At the GFN1-xTB (tight binding) level, Rh7Ga (Fm-3m) (+1.6% [001] uniaxial strain) shows an average volume per atom of 13.7 A^3/atom. According to DFT (r2SCAN), CaMoN2 (P63/mmc) has a volumetric mass density of 6.067 g/cc, a mean nearest-neighbour distance of 2.199 Å, an a-axis length of 3.020 Å, a cell parameter along the c axis of 11.37 Å and an avg. NN distance at the Ca site (6 neighbors) of 2.362 Å. According to GFN1-xTB (tight binding), ordered Si0.5Ge0.5 (P3m1) (ε_biax = +1.5% in the (0001) plane) (remark: without LO-TO splitting) has a highest phonon wavenumber at q = 0 (without LO–TO splitting) of 327 cm⁻¹. In the lab, Si0.5Ge0.5 (diamond-type random alloy, Fd-3m) shows a highest zone-centre phonon of 490 cm⁻¹ (film, 300 K, Raman scattering). At the MACE-MPA-0 (machine-learned potential) level, zinc-blende BeS (F-43m) (-2% biaxial strain in the (111) plane) shows an energy difference ΔE with respect to the unstrained lattice of 9.654 meV per atom and an average in-plane stress (tensile positive) of -5.649 GPa. At the DFT-PBEsol level, marcasite ferrous disulfide ((001) plane strained biaxially by +1.5%, remaining dimensions unchanged) shows an energy difference ΔE with respect to the unstrained lattice of 7.214 meV per atom and an average in-plane stress (tensile positive) of 5.938 GPa. At the DFT-PBEsol level, TiPdAl (P-62m) shows a ΔH_f of -0.66 eV atom⁻¹. At the DFT (r2SCAN) level, MgCd2Se2Te (Imm2) shows a ΔH_f of -0.89 eV atom⁻¹. At the DFT-PBEsol level, Ca2PtAuP2 (P-6m2) (ε_biax = +4.5% in the (001) plane) shows an electronic density of states near the Fermi level (within about 0.2 eV) of 0.251 states/eV per atom, an energy difference ΔE with respect to the unstrained lattice of 28.80 meV per atom and an average in-plane stress (tensile positive) of 5.196 GPa. At the HISS level, InYScAl (F-43m) shows an electronic density of states near the Fermi level (within about 0.2 eV) of 0.362 states/eV per atom, an average electron speed at the Fermi level of 4.962 10⁵ m/s, a Hill-averaged shear modulus G_H of 31.04 GPa, an E_VRH of 81.02 GPa, an elastic tensor component C11 of 81.53 GPa and an elastic tensor component C12 of 63.23 GPa. According to hybrid DFT (HSE06), Pd3PtAg2S6 (P-3m1) has a volumetric mass density of 6.763 g/cc, a mean nearest-neighbour distance of 2.417 Å, an a-axis length of 6.995 Å, a cell parameter along the c axis of 5.344 Å, a Pd–neighbour distance averaged over the 4 closest atoms of 2.320 Å and a Pt–neighbour distance averaged over the 4 closest atoms of 2.397 Å. According to hybrid DFT (HSE06), Ti6InGaN2 (Fm-3m) has an electronic density of states near the Fermi level (within about 0.4 eV) of 0.783 states/eV per atom and a Γ-point frequency of the computational cell's topmost phonon branch of 615.5 cm⁻¹. At the rVV10 level, h-BN (P63/mmc) (+4.5% shear strain between [11-20] and [1-100]) shows a minimum optical phonon frequency ω_min at the Γ point (imaginary modes negative) of 46.80 cm⁻¹.